First-principles data

With r²SCAN, we obtain for luzonite Ga0.75Al0.25As in P-43m a calculated direct band gap of 1.30 eV. Experimentally, Ga0.75Al0.25As (alloy, F-43m) has a band gap of 1.81 eV (film, 300 K, direct, reflectivity).

Calculations on TlInGa2Se4 in I422 with HSE yield a calculated direct band gap of 0.59 eV and a calculated Eg (with SOC) of 0.48 eV.

With HSE, we obtain for Ag2GeO3 in P2_12_12_1 a calculated direct band gap of 1.31 eV.

With HSE, we obtain for Ca2YNbO6 in P2_1/c a calculated direct band gap of 5.11 eV and a calculated Eg (with SOC) of 5.03 eV.

With HSE, we obtain for double perovskite Sr2CaMoO6 a calculated direct band gap of 3.83 eV. When it is measured, the optical gap is 2.7 eV (at room temperature, from the onset of optical absorption).

With HSE, we obtain for Na6ZnBr8 in Fm-3m a calculated direct band gap of 4.75 eV and a calculated Eg (with SOC) of 4.63 eV.

With HSE, we obtain for Ba3Sb2O8 in R-3m a calculated direct band gap of 4.67 eV.

With HSE, we obtain for B2AsP in I-42d a calculated direct band gap of 2.05 eV and a calculated Eg (with SOC) of 1.82 eV.